First-principles data

cubic BaTiO3 [Pm-3m] by vdW-DF2 -> formation energy -3.43 eV per atom [lab value: BaTiO3 (P4mm): formation enthalpy -1659.8 kJ/mol (298 K)]
PdTe2 [P-3m1] by optB86b-vdW -> formation energy -0.33 eV per atom [lab value: formation enthalpy -75.75 kJ/mol, or -0.2617 eV/atom (298.15 K, solution calorimetry)]
Ba6SbB3S12 [P21/c] by PBEsol -> formation energy -1.45 eV per atom
orthorhombic zinc silicon nitride by HSE06 -> formation energy -0.88 eV per atom
AuLaSb2 [#129] by vdW-DF3-opt2 -> formation energy -0.79 eV per atom
Cr2K3P3S12 [#14] by r2SCANh -> formation energy -0.93 eV per atom
tetragonal pentatantalum trisilicide by revPBE -> formation energy -0.60 eV per atom [lab value: formation enthalpy -334.7 kJ/mol (tetragonal, 298 K)]
NaCl-type barium monotelluride by r2SCAN-L -> formation energy -2.04 eV per atom [lab value: formation enthalpy -64.4 kcal/mol (298 K)]
BaO8SeV2 [#62] by vdW-DF3-opt2 -> formation energy -2.31 eV per atom
hexagonal Laves phase LaOs2 by PBEsol -> formation energy -0.02 eV per atom
MnP-type palladium monogermanide [#62] by HSEsol -> formation energy -0.58 eV per atom
CdCsSe3Sm [#63] by PBE+D3 -> formation energy -1.37 eV per atom
B1 lithium bromide by MS2 -> formation energy -1.62 eV per atom [lab value: formation enthalpy -83.9 kcal/mol (NaCl type, 298 K)]
perrhenic anhydride (Re2O7) [#19] by optB88-vdW -> formation energy -1.72 eV per atom [lab value: formation enthalpy -1.4281 eV/atom (298 K)]
UB2 [P6/mmm] by vdW-DF3-opt2 -> formation energy -0.61 eV per atom [lab value: formation enthalpy -161.5 kJ/mol (298 K)]
CsCl-type AuSc by LAK -> formation energy -0.74 eV per atom [lab value: formation enthalpy -152 kJ/mol]
MnO4Pb2 [#114] by RPBE -> formation energy -1.27 eV per atom
orthorhombic silicon(IV) selenide [#72] by LAK -> formation energy -0.47 eV per atom [lab value: formation enthalpy -180 kJ/mol (298 K, thermochemical tables)]
uranium trialuminide (UAl3) [#221] by rev-vdW-DF2 -> formation energy -0.13 eV per atom [lab value: formation enthalpy -114.3 kJ/mol]
tetragonal TlInTe2 [I4/mcm] by PBE -> formation energy -0.37 eV per atom
orthorhombic strontium hafnium oxide [#62] by RPBE -> formation energy -3.15 eV per atom [lab value: formation enthalpy -426.26 kcal/mol (298 K)]
β-strontium carbodiimide [#166] by PBE -> formation energy -0.85 eV per atom [lab value: SrCN2 (phase not stated): formation enthalpy -72.5 kcal/mol (298 K)]
rock-salt potassium iodide by PBE -> formation energy -1.50 eV per atom [lab value: formation enthalpy -327.6 kJ/mol, or -1.698 eV/atom (NaCl type, 298 K)]
CaSnO3 [Pnma] by r2SCAN0 -> formation energy -2.50 eV per atom
antifluorite dimagnesium plumbide by PBE -> formation energy -0.06 eV per atom [lab value: formation enthalpy -52.7 kJ/mol, or -0.182 eV/atom (fluorite, 298 K)]
Al2Fe3Si4 [#63] by r2SCAN -> formation energy -0.25 eV per atom
Ni3Sn-type lanthanum trialuminide by HSE06 -> formation energy -0.53 eV per atom [lab value: formation enthalpy -176 kJ/mol (powder, direct calorimetry)]
3R-CuLaO2 by vdW-DF3-opt2 -> formation energy -2.46 eV per atom
Cr2GeC MAX phase [P63/mmc] by MS2 -> formation energy -0.04 eV per atom
Pb3Zr5 [#193] by vdW-DF3-opt2 -> formation energy -0.28 eV per atom [lab value: formation enthalpy -404 kJ/mol (give or take 0.032, by direct synthesis calorimetry)]
cubic strontium titanium trioxide [#221] by PBE -> formation energy -3.14 eV per atom [lab value: formation enthalpy -1670.7 kJ/mol (cubic, 298 K)]
LaTe3 [Cmcm] by rev-vdW-DF2 -> formation energy -1.10 eV per atom